Computed values

Crystal	Symmetry	System	Method	Remark	Result	experiment
Se	P3121	-	PET-MAD-S 1.6+D3(BJ) (machine-learned potential)	doubtful: it relaxed to a cell whose proportions differ from the given one's by over 8%	Voigt–Reuss–Hill shear modulus 7.96 GPa; isotropic Young's modulus in the Voigt–Reuss–Hill (VRH) scheme 19.82 GPa; elastic constant C11 14.83 GPa; elastic constant C12 4.73 GPa; elastic constant C13 9.09 GPa; elastic constant C33 69.64 GPa	shear modulus 9.2 GPa (trigonal, isotropic value for single-crystal data), Young's modulus 23.4 GPa (hexagonal, isotropic average of single-crystal elastic constants, ultrasonics), C11 18.7 GPa (hexagonal, single crystal, 300 K), C12 7.1 GPa (hexagonal, single crystal, 300 K), C13 26.2 GPa (hexagonal, single crystal, 300 K), C33 83.6 GPa (at room temperature, on a single crystal)
monoclinic ordered Hf0.25Zr0.25Ti0.5O2	P2	-	mBJ	-	theoretical Eg 4.0 eV	-
B2 GaCo	Pm-3m	+1.6% uniaxial deformation along [111]	PET-MAD-S 1.6 (machine-learned potential)	-	mean atomic volume 12 Å^3/atom	unstrained GaCo (Pm-3m): volume 11.92 Å³/atom (diffraction)
trigonal CuPdCo	P-3m1	(0001)-plane biaxial strain: +1.5%	WC	-	density of states within about 0.2 eV of the Fermi energy 0.956 states/eV per atom; spin polarisation near the Fermi level -65.61 %; maximum site-projected spin moment 1.761 μ_B	-
cubic PdCa	Pm-3m	keeping the CaHg lattice	PBE	-	density of states within about 0.2 eV of the Fermi energy 0.430 states/eV per atom	-
cubic CoZrP	F-43m	-	MACE-MPA-0 (machine-learned potential)	-	Voigt–Reuss–Hill shear modulus 60.94 GPa; isotropic Young's modulus in the Voigt–Reuss–Hill (VRH) scheme 165.3 GPa; elastic constant C11 282.5 GPa; elastic constant C12 146.6 GPa; elastic constant C44 56.68 GPa; Poisson's ratio from the Hill-averaged bulk and shear moduli 0.356	-
L10 PtFe	P4/mmm	-	r2SCAN	not the ground state	net magnetization 0.0 μB per atom	net moment 1.7 μB/atom
YReSi	P4/nmm	-	PET-OMat-S (machine-learned potential)	-	wavenumber of the lowest-lying optical phonon at the Brillouin zone centre (negative if imaginary) -112.6 cm^-1	-
hexagonal RuMo	P-6m2	(0001)-plane biaxial strain: -2.4%	PBE	-	theoretical Eg 0.0 eV	unstrained Mo0.5Ru0.5 (alloy): band gap 0 eV (a metal, no gap)
rhombohedral MoVC2	R-3m	-	RPBE	-	density of states within about 0.2 eV of the Fermi energy 0.561 states/eV per atom; ⟨vF⟩ 5.105 10⁵ m/s	-
trigonal Ga3P2Sb	P3m1	-	LDA	-	mean atomic volume 22 Å^3/atom	-
HfTi2VO8	Pmmm	-	PBE	-	mean atomic volume 11 Å^3/atom	-
CrVO4-type PVO4	Cmcm	-1.2% uniaxial strain along [100]	PBE	not the ground state	mean atomic volume 11 Å^3/atom	unstrained PVO4 (Cmcm): volume 10.65 Å³/atom (diffraction)
LaYbAl2O6	P-3m1	-	MACE-MPA-0 (machine-learned potential)	-	ΔHf -3.0 eV atom⁻¹	-
cubic MnW	Pm-3m	-	PET-OMat-S (machine-learned potential)	not the ground state	incompressibility 238 GPa	-
tetragonal Zn2Co6BN	P4/mmm	-	PBE	-	calculated density 7.980 g/cm3; mean nearest-neighbour distance 2.010 Å; a-axis lattice constant 3.757 Å; unit-cell edge length c 7.507 Å; mean bond length between the Co site and its 2 nearest neighbours 1.878 Å	-
cubic PdGeAs	F-43m	-	r2SCAN	-	ΔHf -0.1 eV atom⁻¹	-
LaBa2NbO6	P4/mmm	-	SevenNet-0 (machine-learned potential)	-	mean atomic volume 17 Å^3/atom	LaBa2NbO6 (C2/m): volume 16.10 Å³/atom (diffraction)
CoSe	P63/mmc	-	vdW-DF-C09	-	wavenumber of the lowest-lying optical phonon at the Brillouin zone centre (negative if imaginary) 100.0 cm^-1	-
tetragonal SrLaGaO4 (strontium lanthanum gallate)	I4mm	keeping the SrLaAlO4 lattice	LDA	-	theoretical Eg^dir 3.397 eV	-
Ti2Zn	I4/mmm	on the lattice of Hf2Zn	WC	-	density of states within about 0.2 eV of the Fermi energy 1.057 states/eV per atom; ⟨vF⟩ 2.488 10⁵ m/s	-
CdGaS2Cl	P2/m	-	LDA	-	mean atomic volume 22 Å^3/atom	-
zinc-blende ZnS	F-43m	-2% uniaxial deformation along [111]	HSE06@PBE	-	theoretical Eg^dir 3.342 eV	unstrained ZnS (cubic, F-43m): band gap 3.68 eV (298 K)
tetragonal Sr2SbVO6	P4/mmm	-	PET-OMat-S (machine-learned potential)	-	wavenumber of the lowest-lying optical phonon at the Brillouin zone centre (negative if imaginary) 79.37 cm^-1	-
monoclinic NiPd4Ti3Si8	Pm	-1.5% uniaxial deformation along [100]	PET-OMat-S (machine-learned potential)	-	E(ε) − E(0) 1.235 meV/atom; uniaxial stress σ (positive in tension) -1.824 GPa	-
orthorhombic Ti3TaSi2Ge2	Pmmm	-	r2SCAN	-	a-axis lattice constant 3.637 Å; b-axis lattice constant 4.566 Å; unit-cell edge length c 7.493 Å; calculated density 7.020 g/cm3; mean nearest-neighbour distance 2.603 Å; shortest center-to-vertex distance in the Ta coordination polyhedron 2.640 Å	-
monoclinic BiSb3Se4Te2	Pm	(001)-plane biaxial strain: -1.5%	MACE-MPA-0+D3(BJ) (machine-learned potential)	-	mean atomic volume 28 Å^3/atom	-
monoclinic Zn2CuMgO4	Cm	-	MACE-MPA-0 (machine-learned potential)	-	mean atomic volume 12 Å^3/atom	-
NiAs-type chromium antimonide	-	-	SevenNet-l3i5 (machine-learned potential)	-	mean atomic volume 20 Å^3/atom	volume 19.88 Å³/atom (diffraction)
Ag	Fm-3m	at 6 GPa	PBEsol	-	a-axis lattice constant 3.991 Å; calculated density 11.27 g/cm3; mean nearest-neighbour distance 2.822 Å; shortest center-to-vertex distance in the Ag coordination polyhedron 2.822 Å; first-shell Ag bond distance (max.) 2.822 Å; relative volume variation -4.356 %	Ag (cubic close-packed, Fm-3m) at ambient pressure: density 10.5 g/cm³; Ag (fcc, Fm-3m) at ambient pressure: a = 4.09 Å (300 K, derived from recommended density)
hexagonal SnAuLu	P6_3mc	-	PBE	-	theoretical Eg 0.0 eV	-
α-cristobalite silica	-	-	PBE	-	energy relative to the P3221 phase -6.25 meV/atom	-